{"formula": "thallium bismuth sulfide (TlBiS2)", "sg": "R-3m, No. 166", "xc": "r2SCAN+rVV10", "lowest optic-mode frequency ω_opt,min [cm-1]": 42, "max. Gamma-point phonon frequency (incl. LO/TO splitting) [cm-1]": 246, "frequency ω for in-phase motion of thallium and its periodic copies [cm-1]": 45}
{"formula": "LaCd2SbO6", "sg": "R3, No. 146", "xc": "a calculation of effective masses (r2SCAN on HSE06's structure, without spin-orbit coupling)", "effective hole mass m_h* along the direction of smallest mass [m_e]": 4.12, "hole effective mass in the heaviest direction [m_e]": 4.21, "VB1–VB2 splitting at the VBM [eV]": 0.15, "smallest splitting between the lowest and next conduction bands near the conduction band minimum [eV]": 2.79, "smallest energy separation to the next band among states near the valence band maximum [eV]": 0.00}
{"formula": "MnVTe2", "sg": "R-3m, No. 166", "xc": "HSE", "calculated band gap [eV]": 1.34}
{"formula": "K3CuI4", "sg": "I-43m", "xc": "r²SCAN", "high-frequency dielectric constant": 3.52}
{"formula": "ArAs2", "sg": "P63/mmc, No. 194", "xc": "r2SCAN+D4", "smallest energy separation to the next band among states near the valence band maximum [eV]": 0.00, "effective hole mass m_h* along the direction of smallest mass [m_e]": 0.28, "hole effective mass in the heaviest direction [m_e]": 46.27, "VB1–VB2 splitting at the VBM [eV]": 0.00, "avg. intralayer electron eff. mass [m_e]": 0.23}
{"formula": "TlYSe2", "sg": "R-3m", "xc": "r2SCAN+rVV10", "hole effective mass in the heaviest direction [m_e]": 0.44, "VB1–VB2 splitting at the VBM [eV]": 1.12, "smallest splitting between the lowest and next conduction bands near the conduction band minimum [eV]": 0.00, "smallest energy separation to the next band among states near the valence band maximum [eV]": 1.03, "absolute CBM offset between spin channels [eV]": 0.00, "splitting between the spin-up and spin-down valence band maxima [eV]": 0.00}
{"formula": "BaMgSnSe4", "sg": "I-4, No. 82", "xc": "r2SCAN+rVV10", "atomic volume [Å^3/atom]": 30.9}
{"formula": "BaGaGeH", "sg": "P3m1, No. 156", "xc": "HSE", "calculated band gap [eV]": 0.95}
{"formula": "H2Si2O", "sg": "Pmmn, No. 59", "xc": "r2SCAN+rVV10", "enthalpy of formation [eV per atom]": -0.69}
{"formula": "CaGaCl3", "sg": "R3c, No. 161", "xc": "r²SCAN", "calculated band gap [eV]": 4.48}
{"formula": "LaScGeH", "sg": "I4/mmm, No. 139", "xc": "phonons alone in PBEsol, at 300 K", "electron MFP at room temperature [nm]": 8.1}
{"formula": "AgTmTe2", "sg": "P-3m1, No. 164", "xc": "r2SCAN+rVV10", "enthalpy of formation [eV per atom]": -1.04}
{"formula": "TiPd7", "sg": "Fm-3m", "xc": "r²SCAN", "magnetization M [Bohr magnetons per atom]": 0.00}
{"formula": "Na2Ca(CO3)2", "sg": "P1, No. 1", "xc": "r²SCAN", "atomic volume [Å^3/atom]": 12.0, "observed": "Na2Ca(CO3)2 (Pbca): volume = 12.20 Å³/atom (296 K, diffraction)"}
{"formula": "BaPdPb3", "sg": "I4mm, No. 107", "xc": "phonons alone in r2SCAN, at 300 K", "mean free path of conduction electrons at room temperature with the r2SCAN meta-GGA [nm]": 7.5}
{"formula": "ScHfC2", "sg": "R-3m", "case": "pair: Hf Sc", "xc": "a learned potential", "lowest antisite-pair formation energy from a machine-learning interatomic potential [eV]": 0.08, "E(lowest other small-cell ordering) − E(this ordering) by MLIP [meV/atom]": -1}
{"formula": "LuMn3BeSi", "sg": "P-6m2, No. 187", "xc": "r²SCAN", "ρ_calc [g/cm^3]": 6.99, "E_coh [eV per atom]": 4.03, "DOS at the Fermi level [per eV per atom]": 0.438}
{"formula": "NaLaGe2O6", "sg": "Pmn21", "xc": "r²SCAN", "ρ_calc [g/cm^3]": 6.29, "E_coh [eV per atom]": 5.30}
{"formula": "RaPdTl", "sg": "P-62m, No. 189", "xc": "r²SCAN", "enthalpy of formation [eV per atom]": -0.45}
{"formula": "Mg2P2Se6", "sg": "P2", "xc": "r2SCAN+rVV10", "magnetization M [Bohr magnetons per atom]": 0.00}
{"formula": "PrAgCl4", "sg": "P3, No. 143", "xc": "r2SCAN+rVV10", "remark": "4f levels left out", "calculated band gap [eV]": 3.88}
{"formula": "SbTe2", "sg": "P-3m1", "xc": "r2SCAN+rVV10", "enthalpy of formation [eV per atom]": -0.04}
{"formula": "Li3WO3N", "sg": "Pc", "xc": "r²SCAN", "atomic volume [Å^3/atom]": 9.2}
{"formula": "SrMgIn8", "sg": "P4/m, No. 83", "xc": "r²SCAN", "width of the energy window where the principal components of Re ε differ in sign [eV]": 0.00, "C* value in CIELAB colour space": 1, "CIE 1976 lightness (L*)": 92, "a*": 1, "CIE 1976 colour parameter b*": -1, "lowest principal plasma energy [eV]": 5.52}
{"formula": "K2ZrV2O8", "sg": "P-3", "xc": "r2SCAN, averaged at 300 K", "direction-averaged hole mass [m_e]": 11.72}
{"formula": "Mo4PdP5", "sg": "P63/mmc, No. 194", "xc": "r²SCAN", "enthalpy of formation [eV per atom]": -0.52}
{"formula": "Na3C", "sg": "P-3, No. 147", "case": "wavelength: 633, thickness: 10", "xc": "r2SCAN+rVV10", "lowest principal plasma energy [eV]": 1.61, "ratio of the second-largest to the largest principal plasma energy": 1, "optical reflectivity at a wavelength of 633 nm [%]": 94, "localized surface plasmon resonance quality factor −ε_1/ε_2 at 633 nm": 10.32, "CIE 1976 lightness (L*)": 97, "a*": 0.00}
{"formula": "CrSeI", "sg": "P42/mmc", "xc": "r²SCAN", "magnetization M [Bohr magnetons per atom]": 1.00}
{"formula": "β-silver bismuth selenide", "xc": "r2SCAN+rVV10", "ρ_calc [g/cm^3]": 8.08, "E_hull (compound itself excluded from the hull) [meV/atom]": -10, "E_coh [eV per atom]": 3.11, "observed": "AgBiSe2 (room-temperature phase, hexagonal, P-3m1): density = 7.94 g/cm³ (298 K, X-ray)"}
{"formula": "NaReN2", "sg": "P63/mmc, No. 194", "xc": "r²SCAN", "atomic volume [Å^3/atom]": 10.5}
{"formula": "lead chlorofluoride (PbClF)", "sg": "F-43m, No. 216", "xc": "GGA-PBEsol", "magnetization M [Bohr magnetons per atom]": 0.00}
{"formula": "CsGaTeSe", "sg": "C2/m", "xc": "DD-r2SCANH with spin-orbit coupling", "calculated band gap [eV]": 3.07}